DFT results

| crystal | symmetry | lab value | method | volume per atom [Å³/atom] |
|---|---|---|---|---|
| BiPtS | Imma | - | DFT (r2SCAN) | 22 |
| La4Lu | No. 166 | - | DFT (r2SCAN) | 36 |
| NiRhH2 | No. 129 | - | DFT (r2SCAN) | 7 |
| SrCa2PN | No. 9 | - | DFT (r2SCAN) | 23 |
| SrPd3H2 | No. 166 | - | DFT (r2SCAN) | 14 |
| RbGeBr3 | R3c | RbGeBr3 (Pna21): volume 34.80 Å³/atom (diffraction) | DFT (r2SCAN) | 36 |
| HgSO3F | No. 2 | - | r2SCAN+D4 | 15 |
| Rb3TlF6 | No. 225 | Rb3TlF6 (I4/mmm): volume 20.11 Å³/atom (diffraction) | DFT (r2SCAN) | 22 |